{"formula": "InAl2N3", "sg": "P3m1", "case": "+1% axial strain in the [0001] direction", "xc": "r²SCAN", "remark": "without LO-TO splitting", "top optical phonon [cm⁻¹]": 792}
{"formula": "cerium oxytelluride", "sg": "P-3m1", "xc": "MACE-MPA-0 (machine-learned potential)", "remark": "without LO-TO splitting", "top optical phonon [cm⁻¹]": 330}
{"formula": "TiPtSi", "sg": "F-43m", "xc": "GGA-PBEsol", "remark": "without LO-TO splitting", "top optical phonon [cm⁻¹]": 295}
{"formula": "chalcopyrite ZnSnAs2", "sg": "I-42d", "case": "-2.4% uniaxial strain along [001]", "xc": "PET-OMat-S+D3(BJ) (machine-learned potential)", "remark": "without LO-TO splitting", "top optical phonon [cm⁻¹]": 242}
{"formula": "C49 titanium disilicide", "sg": "Cmcm", "xc": "r²SCAN", "remark": "without LO-TO splitting", "top optical phonon [cm⁻¹]": 474}
{"formula": "Ba2RuZnO6", "sg": "Fm-3m", "case": "+2% uniaxial strain along [111], other dimensions held", "xc": "GGA-PBEsol", "remark": "not the ground state; without LO-TO splitting", "top optical phonon [cm⁻¹]": 699}
{"formula": "dimanganese boride", "sg": "I4/mcm", "case": "biaxially strained by +1% in the (100) plane", "xc": "HSE", "remark": "without LO-TO splitting", "top optical phonon [cm⁻¹]": 629}
{"formula": "wurtzite AlN", "sg": "P63mc", "case": "+1% uniaxial strain along [0001]", "xc": "MEAM (force field)", "remark": "without LO-TO splitting", "top optical phonon [cm⁻¹]": 800, "experiment": "AlN (F-43m): highest zone-centre phonon 646 cm⁻¹ (film, infrared spectroscopic ellipsometry)"}